We ran DFT (PBEsol) on PdPtSi2 (Pmc2_1) and found that its DOS within ~0.2 eV of E_F is 0.239 states/eV per atom.

We ran HSE06@PBE on the silica (110) surface (I-4) (12.5-Å-thick slab) and found that its CBM depth below vacuum is 3.95 eV. In experiments on SiO2 (amorphous), the electron affinity is 0.9 eV (300 K, approximate).

When CdMgS3Zn (Cmc2_1) is calculated with DFT (PBE), the harmonic average of the effective mass of holes over crystal directions is 0.562 m_e.

When the HfO4Sn (100) surface (Cmmm) (13.7-Å-thick slab) is calculated with HSE06@PBE, the theoretical minimum direct energy gap is 3.114 eV.

We ran r2SCAN meta-GGA on Cl substituting for N in HfN2W (P-6m2) (1/18 substitution) and found that its substitution energy is 5.59 eV.

When ordered InP0.5Sb0.5 (P3m1) is calculated with PET-OMat-S (machine-learned potential), the average volume per atom is 31.4 Å³/atom.

We ran PBE+D3(BJ) on a (001) surface slab of Al4Cu (parent-cubic {311} orientation, with a thickness of about 12 Å) and found that its DOS within ~0.2 eV of E_F is 0.392 states/eV per atom.

When the (0001) surface of beta-Si3N4 (P63/m) (4.4 Å film) is calculated with DFT (PBE), the nearest-neighbor distance averaged over all atoms is 1.675 Å, the slab thickness between the outermost nuclei is 3.605 Å and the smallest interatomic separation is 1.617 Å.

We ran r2SCAN meta-GGA on neutral antisite Ir on the Pt sublattice in Ir2NiPtSi4 (Pm) (32 atoms per supercell, pure elements as reference) and found that its ΔE_f is -0.03 eV.

When the (001) surface of Nb (Im-3m) (6.6 Å film) is calculated with revPBE (remark: doubtful: it includes the strain energy of another functional's geometry), the surface formation energy is 2.45 J/m². In the lab, Nb (Im-3m) shows a mean surface energy of 2.21 J/m² (at melting point, in vacuum, zero creep).

We ran HSE06@PBE on BaGeLi2S4 (I-42m) and found that its theoretical band gap is 3.26 eV. Experimentally, it has a band gap of 3.66 eV (powder).

We ran PBE+D3(BJ) on a sheet of AsSbI6 (R3) (1 layer) and found that its harmonic average of the effective mass of holes over crystal directions is 1.116 m_e.

We ran DFT (PBE) on a neutral O interstitial defect in α-cesium antimony chloride (P321) (supercell of 28 atoms) and found that its theoretical largest energy gap near the Fermi level is 1.893 eV and its theoretical occupied-unoccupied gap is 1.893 eV. As measured, undoped Cs3Sb2Cl9 (P321) has a band gap of 2.96 eV (powder, diffuse reflectance).

When NaSr3BiO6 (R-3c) is calculated with DFT (PBE), the formation energy is -2.11 eV atom⁻¹.

When BaO6SnSrZr (I-4) is calculated with r2SCAN meta-GGA, the mass per unit volume is 6.255 g/cm^3, the nearest-neighbor distance averaged over all atoms is 2.203 Å, the lattice parameter along the a axis is 5.821 Å, the unit cell dimension c is 8.318 Å, the average bond length from Sr to its 8 closest atoms is 2.795 Å and the average bond length from Ba to its 8 closest atoms is 2.846 Å.

When the CMoNTa (11-20) surface (P3m1) (4.4-Å-thick slab) is calculated with r2SCAN meta-GGA, the surface formation energy is 2.92 J/m².

We ran DFT (PBE) on the CdHg2Se6Zn3 (010) surface (Cm) (6.3-Å-thick slab) and found that its E_vac − E_VBM is 5.65 eV.

When Cu substituting for Ni (site 1 of 3) in FeNi5O6 (C2/m) (1 in 10) is calculated with WC (remark: not the ground state; doubtful: it includes the strain energy of another functional's geometry), the substitution energy is -0.08 eV.

We ran PBE+D3(BJ) on face-centered cubic aluminum and found that its average volume per atom is 15.8 Å³/atom. In experiments on it, the volume is 16.41 Å³/atom (diffraction).

When the CGeSi2 (100) surface (Pmn2_1) (9.7-Å-thick slab) is calculated with DFT (PBE), the E_vac − E_VBM is 4.98 eV.

When a sheet of VSnS4 (C2/m) (2 layers) is calculated with r2SCAN+D3(BJ), the E_vac − E_VBM is 6.39 eV.

We ran DFT-LDA on the AgCu (110) surface (P4/nmm) (4.0-Å-thick slab) (remark: doubtful: the k-mesh, or the interpolation on it, may be too coarse) and found that its DOS within ~0.2 eV of E_F is 0.286 states/eV per atom.

We ran DFT (PBE) on fcc magnesium and found that its lattice parameter along the a axis is 4.517 Å, its mass per unit volume is 1.752 g/cm^3, its nearest-neighbor distance averaged over all atoms is 3.194 Å and its smallest interatomic separation is 3.194 Å. Experimentally, Mg (phase not stated) has a density of 1.74 g/cm³ (hexagonal).

We ran SevenNet-l3i5 (machine-learned potential) on the m-hafnium oxide (001) surface (10.3-Å-thick slab) and found that its surface formation energy is 1.32 J/m².